MgZnO2(100) surface (Pmn21, No. 31), slab thickness = 6.6 Å by PBE0@PBE => IP 7.6 eV
Li2AuAlAs2 (R3m), (11-20) surface, 8.5 Å film by revPBE+D3(BJ) => IP 3.9 eV
MgTe, (110) film, about 12 Å thick, with Se for the outermost Te by r2SCAN => IP 4.7 eV
SnGeO4(100) surface (Cmmm, No. 65), slab thickness = 12.9 Å by PBEsol => IP 8.0 eV
WMoS3Se (Pm), sheet, 1 layer by HSEsol (remark: doubtful) => IP 6.3 eV
Y2Sc3N5(110) surface (I4/mmm, No. 139), slab thickness = 4.7 Å by PBEsol => IP 3.0 eV
BaZnAsF(100) surface (P4/nmm, No. 129), slab thickness = 6.3 Å by LDA => IP 3.7 eV
4H-gallium selenide, free-standing 2D crystal, 2L by PBE+D4 => IP 5.5 eV; vs observed: GaSe (P-6m2): ionisation energy 5.4 eV (ultraviolet photoemission in ultrahigh vacuum)
bismuth disulfide(001) surface (C2/m, No. 12), slab thickness = 13.2 Å by PBEsol => IP 4.9 eV
ScAlN2 (C2/m), (100) surface, 13.1 Å film by PBE => IP 4.1 eV
HgZnSeTe(11-20) surface (P3m1, No. 156), slab thickness = 6.5 Å by PBEsol => IP 5.5 eV
antimony trisulfide, free-standing 2D crystal by PBE+D3 => IP 5.8 eV